Computed values

| Compound | Symmetry | Case | Theory | Remark | Volume [Å³ per atom] | measured |
|---|---|---|---|---|---|---|
| AuAg4CuSn4 | Pm | (100) plane strained biaxially by +1% | SevenNet-l3i5 (machine-learned potential) | - | 22.1 | - |
| Ta5CoRu5Pt | Imm2 | - | r2SCAN+rVV10 | - | 15.1 | - |
| C18H16N2O4 | P-1 | (100) plane strained biaxially by -1% | r2SCAN+D3(BJ) | - | 9.1 | unstrained C18H16N2O4 (P-1): volume 9.92 Å³/atom (293 K, diffraction) |
| NaAgO2 | Cmcm | - | DFT (r2SCAN) | - | 14.3 | - |
| SO3 | Ama2 | - | HSE06+D3 | - | 13.3 | SO3 (Pna21): volume 14.34 Å³/atom (diffraction) |
| NpNi2Ge2 | I4/mmm | - | DFT (r2SCAN) | not the ground state | 16.1 | - |
| La2Ir3CuTl4 | P-4m2 | - | PET-OMat-S (machine-learned potential) | - | 23.3 | - |
| FeRh2S4 | P-1 | - | DFT (r2SCAN) | - | 16.7 | - |
| Li4H16As3PC4O12 | P1 | - | HSE06+D3(BJ) | doubtful: the cell isn't fully relaxed | 10.1 | - |
| ZnHgSSe | P3m1 | (10-10) plane strained biaxially by -1.5% | DFT (PBEsol) | - | 23.5 | - |
| La2Rh3Ag | R-3m | - | DFT (PBEsol) | - | 18.8 | - |
| Ba2UPbO6 | Fm-3m | - | DFT (r2SCAN) | - | 18.0 | - |
| SrCd2Cl6 | C2/m | - | DFT (PBEsol) | - | 28.1 | - |
| Rb2NiPbO4 | P2/m | - | hybrid DFT (HSE06) | - | 15.0 | - |
| Pt2NiAl3 | R3m | - | DFT (PBEsol) | - | 16.3 | - |
| Ca2Hf2Ni11Pd | I4/mmm | - | SevenNet-0 (machine-learned potential) | - | 13.8 | - |
| Rb2NaTa3S9 | P-3m1 | - | SevenNet-0 (machine-learned potential) | - | 22.7 | - |
| Mg2STe | P1 | - | hybrid DFT (HSE06) | - | 27.6 | - |
| CdHf2Mo | P4/mmm | - | vdW-DF-C09 | - | 19.3 | - |
| BaLa2O2 | I4/mmm | (110) plane strained biaxially by +1% | optPBE-vdW | - | 34.8 | - |
| Nb2V3Mo | R-3m | (0001) plane strained biaxially by -2% | mBEEF | - | 15.1 | - |
| wolframite-type FeNbO4 | - | - | DFT (PBEsol) | - | 10.8 | volume 10.82 Å³/atom (diffraction) |
| Cs6BiSbS6 | R3m | - | DFT (PBEsol) | - | 36.6 | - |
| FeNi5Au2N2 | I4/mmm | - | PET-OMat-S (machine-learned potential) | - | 11.4 | - |